Computed values

| compound | space group | case | theory | remark | result | measured |
|---|---|---|---|---|---|---|
| MnCoSi | Pnma, No. 62 | - | LDA (VWN) | - | average DOS within approximately ±0.4 eV of the Fermi level 0.849 states/eV per atom; spin polarisation near the Fermi level -10.98 %; maximum atom-resolved spin moment 2.538 μ_B | ordered moment 2.6 μB (TiNiSi type, for Mn) |
| Ge6Sn2Se7Te | Pm, No. 6 | - | PBEsol | - | E_f -0.26 eV/atom | - |
| MgMnO3 | R-3, No. 148 | - | PET-OMat-S (machine-learned potential) | - | cell volume per atom 10.1 A^3/atom | - |
| GeTaCSn | P3m1, No. 156 | - | SevenNet-l3i5 (machine-learned potential) | - | elastic tensor component C44 20.45 GPa; polycrystalline Poisson's ratio ν (Hill average) 0.401; aggregate compressional wave velocity VP 3.835 km s⁻¹; isotropic aggregate VS 1.557 km s⁻¹; θD from elastic constants 195.4 K | - |
| LiInO2 | I41/amd | -3% biaxial strain in the (001) plane | PBEsol | - | orientationally averaged effective hole mass (harmonic average) 0.907 mₑ; total energy per atom referenced to zero strain 14.37 meV/atom; mean in-plane stress (negative in compression) -6.824 GPa | - |
| MgLaLuO4 | I4mm, No. 107 | under 3 GPa pressure | r2SCAN | - | ΔV/V0 -1.859 % | - |
| Ni3Cu3Si2 | Pmm2 | - | r2SCAN | - | theoretical density 8.001 g/cm3; mean distance to the closest neighbouring atom 2.454 Å; a-axis lattice constant 4.019 Å; lattice constant b 5.040 Å; cell length c 4.333 Å; average Si-site bond length (12 nearest neighbors) 2.490 Å | - |
| Re3Co3Pt2 | P-6m2, No. 187 | - | revPBE | - | calculated energy gap 0.00 eV | - |
| CaHfNi2C2 | P-4m2, No. 115 | - | AM05 | - | E_f -0.28 eV/atom | - |
| InGaO3 | Cm, No. 8 | - | vdW-DF-C09 | - | electron effective mass m* 0.19 mₑ | - |
| Sb2O3 | Fd-3m | +0.5% biaxial strain in the (001) plane | MACE-MPA-0+D3(BJ) (machine-learned potential) | - | total energy per atom referenced to zero strain 0.121 meV/atom; mean in-plane stress (negative in compression) 0.216 GPa | - |
| NiPS3 | C2/m | +0.5% biaxial strain in the (001) plane | HSE06 | - | calculated Eg (direct) 2.965 eV; maximum atom-resolved spin moment 1.469 μ_B | unstrained NiPS3 (monoclinic layered honeycomb, C2/m): ordered moment 1.05 μB (for Ni, quoted from earlier experiment); unstrained NiPS3 (monoclinic, C2/m): optical gap 1.6 eV |
| Pb2SSe | R-3m, No. 166 | relaxed from the Cm phase | WC | doubtful: it includes the strain energy of another functional's geometry | ΔE relative to R-3m -0.01 meV/atom | - |
| InGaS3 | C2/m | - | SevenNet-l3i5 (machine-learned potential) | without LO-TO splitting | top zone-centre optical mode 351 1/cm | - |
| PbGe4S5 | I4/mmm, No. 139 | - | PBEsol | - | cell volume per atom 20.8 A^3/atom | - |
| In2GaNAs2 | Imm2, No. 44 | - | PBE | - | a-axis lattice constant 3.921 Å; lattice constant b 12.23 Å; cell length c 5.609 Å; theoretical density 5.720 g/cm3; mean distance to the closest neighbouring atom 2.289 Å; minimum first-shell coordination distance d_min of In 2.199 Å | - |
| YAgO3 | P6_3cm, No. 185 | under 4 GPa pressure | PBE | - | a-axis lattice constant 6.418 Å; cell length c 11.47 Å; theoretical density 5.957 g/cm3; mean distance to the closest neighbouring atom 2.089 Å; minimum first-shell coordination distance d_min of Y 2.289 Å; first-shell Y bond distance (max.) 2.385 Å | - |
| SiSn | Fmmm, No. 69 | (010) biaxial strain, ε = -2.4% | GFN1-xTB (tight binding) | doubtful: it relaxed to a cell whose proportions differ from the given one's by over 8% | total energy per atom referenced to zero strain 8.914 meV/atom; mean in-plane stress (negative in compression) -2.234 GPa | - |
| KScRu2O6 | I-42m, No. 121 | - | r2SCAN | - | cell volume per atom 11.4 A^3/atom | - |
| AlV3O6 | R3, No. 146 | - | PBE | - | average DOS within approximately ±0.2 eV of the Fermi level 0.696 states/eV per atom; spin polarisation near the Fermi level 99.72 %; maximum atom-resolved spin moment 1.872 μ_B | - |
| C14 TiMn2 | - | - | TPSS | - | average DOS within approximately ±0.4 eV of the Fermi level 1.298 states/eV per atom | - |
| Ba2RuTaO6 | P4/mmm, No. 123 | - | MACE-MPA-0 (machine-learned potential) | - | cell volume per atom 14.0 A^3/atom | - |
| Mo3WS8 | Imm2, No. 44 | +1.5% strain applied along the [100] axis | PBE+D3(BJ) | - | orientationally averaged effective hole mass (harmonic average) 0.672 mₑ; total energy per atom referenced to zero strain 2.483 meV/atom; stress along the uniaxial loading direction (positive for tension) 3.149 GPa | - |
| NbWO5 | I4mm, No. 107 | - | SevenNet-l3i5 (machine-learned potential) | without LO-TO splitting | top zone-centre optical mode 800 1/cm | - |